{"formula": "cubic hafnium(IV) oxide", "sg": "Fm-3m, no. 225", "lab value": "HfO2 (monoclinic, P21/c): smallest direct gap 5.61 eV (powder, 300 K, diffuse reflectance)", "xc": "mBJ", "theoretical lowest direct band-gap energy E_dir [eV]": 5.856}
{"formula": "MnSnNBi", "sg": "P3m1", "xc": "RPBE", "remark": "not the ground state", "electronic DOS in a window of about ±0.2 eV centered on the Fermi energy [states/eV per atom]": 0.517, "⟨v_F⟩ [10⁵ m/s]": 3.994, "spin polarisation in the vicinity of the Fermi level [%]": -2.63, "maximum site-projected spin moment [μ_B]": 3.955}
{"formula": "Ge5SiN8", "sg": "I-4", "case": "+1% biaxial strain in the (001) plane", "xc": "GGA-PBEsol", "remark": "doubtful", "hole effective mass (harmonic mean over directions) [m₀]": 1.432}
{"formula": "Li2NbOsO6", "sg": "R3, no. 146", "case": "-2.4% (0001) biaxial strain", "xc": "GGA-PBEsol", "remark": "doubtful", "total energy per atom referenced to zero strain [meV/atom]": 7.643, "average in-plane stress (σ_xx + σ_yy)/2 (tensile > 0) [GPa]": -5.129}